Calculated properties

| formula | space group | case | experimental value | method | remark | result |
|---|---|---|---|---|---|---|
| rhombohedral Cd2SeTe | R3m | - | - | revTPSS | doubtful: it includes the strain energy of another functional's geometry | ΔE relative to Cm 2.45 meV atom⁻¹ |
| tetragonal MnFeCo | I4mm | uniaxially strained by +2% along [100], zero transverse strain | - | PBE | - | magnetic moment per atom 2.12 μB/atom |
| orthorhombic Al4PAsSb2 | Ama2 | - | - | r2SCAN | doubtful: it includes the strain energy of another functional's geometry | formation energy from the elements -0.43 eV/atom |
| monoclinic SiGe | C2/m | +1.5% biaxial strain parallel to (100) | - | GFN1-xTB (tight binding) | doubtful: the gap is so narrow that the bands may be inverted | harmonic mean of the directional hole effective masses 0.157 m0 |
| tetragonal Ba2TiSnO6 | P4/mmm | - | - | PBEsol | - | theoretical direct gap Eg,dir 2.539 eV |
| rhombohedral ScInN2 | R-3m | - | - | PET-MAD-S 1.6 (machine-learned potential) | without LO-TO splitting | highest optical phonon frequency at Γ 606 cm^-1 |
| Si4CSn3 | Pm | +2.4% uniaxial strain along [100] | - | PBEsol | - | theoretical energy band gap 0.00 eV |
| trigonal Co3Cu2 | P-3m1 | - | - | BLYP | - | density of states N(E) averaged over approximately EF ± 0.2 eV 0.683 states/eV per atom; spin polarization near the Fermi level -50.88 %; max. atomic spin moment ms 1.545 μB |
| ScPtSb | F-43m | on the lattice of YPtSb | - | PBEsol | - | minimum optical phonon frequency ω_min at the Γ point (imaginary modes negative) 123.3 cm^-1 |
| hexagonal NbS | P-6m2 | - | - | LDA | - | formation energy from the elements -1.22 eV/atom |
| AlNO4 | P3221 | - | - | SevenNet-l3i5+D3(BJ) (machine-learned potential) | - | mean atomic volume 10.4 A^3/atom |
| tetragonal FeMn2CSi | P4/mmm | - | - | PBE | doubtful | magnetic moment per atom 0.42 μB/atom |
| trigonal La2YLuO6 | P3m1 | 10% unlike-species pairs, P3m1 ordering | - | PBE | - | density 7.092 g cm⁻³; mean distance to the closest neighbouring atom 2.322 Å; unit-cell edge length a 3.788 Å; unit-cell edge length c 24.02 Å |
| cubic Ni3Ag | Fm-3m | - | - | PET-OMat-S (machine-learned potential) | - | formation energy from the elements 0.28 eV/atom |
| Al2PAs | Pmn21 | +0.8% biaxial strain in the (001) plane | - | PET-OMAD-S (machine-learned potential) | - | energy difference ΔE with respect to the unstrained lattice 1.406 meV atom⁻¹; mean in-plane stress σ∥ (positive = tensile) 1.286 GPa |
| TiS2 | P-3m1 | +3% biaxial strain in the (0001) plane, other dimensions held | unstrained TiS2 (1T, P-3m1): band gap = 0.17 eV | PBE+D3(BJ) | - | theoretical energy band gap 0.00 eV |
| CuInO2 | P4mm | at 2 GPa | CuInO2 (R-3m) at ambient pressure: volume = 13.60 Å³/atom (diffraction) | PET-OMat-S (machine-learned potential) | - | mean atomic volume 12.6 A^3/atom |
| Li8HfO6 | R-3 | +1.2% biaxial strain in the (0001) plane | - | PBEsol | doubtful | electron band mass 1.49 m0 |
| Pt2Si | I4/mmm | +2.4% biaxial strain in the (110) plane | - | LDA+SOC | - | density of states N(E) averaged over approximately EF ± 0.2 eV 0.261 states/eV per atom; mean Fermi speed 9.676 10⁵ m/s |
| trigonal In4TeSe2S | P3m1 | - | - | PET-OMat-S+D3(BJ) (machine-learned potential) | - | K0 28 GPa |
| Hf2WVO8 | Cmmm | +2% biaxial strain in the (100) plane | - | PBEsol | - | magnetic moment per atom 0.25 μB/atom |
| hexagonal ThRh2 | P6_3/mmc | - | - | r2SCAN | - | minimum optical phonon frequency ω_min at the Γ point (imaginary modes negative) 60.77 cm^-1 |
| monoclinic Sc4HfGeSi2O14 | Cm | - | - | MACE-MPA-0 (machine-learned potential) | - | formation energy from the elements -3.23 eV/atom |
| trigonal BaSiCO | P3m1 | - | - | r2SCAN | doubtful: it includes the strain energy of another functional's geometry | formation energy from the elements 0.13 eV/atom |
| tetragonal SrAl2SnO6 | I-42m | - | - | SCAN | - | mean atomic volume 10.3 A^3/atom |
| hexagonal Ga3V3As8 | P-6 | - | - | r2SCAN+rVV10 | - | magnetic moment per atom 0.07 μB/atom |
| BaSrHf2O6 | Fm-3m | - | - | MS2 | doubtful | harmonic mean of the directional hole effective masses 1.232 m0 |
| tetragonal Ta2HfC3 | I4/mmm | - | - | PBEsol | - | K0 315 GPa |
| SnCr3O7 | P21/m | - | - | PBE+U | - | formation energy from the elements -1.96 eV/atom |
| PbCdTe2 | P4/mmm | - | - | WC | doubtful | density of states N(E) averaged over approximately EF ± 0.2 eV 0.233 states/eV per atom |
| monoclinic In4Ga2N3As3 | Cm | - | - | PBEsol | - | average N-site bond length (4 nearest neighbors) 2.162 Å |
| hexagonal InVTe2Se2 | P-6m2 | - | - | PBE+D3(BJ) | - | mean atomic volume 23.9 A^3/atom |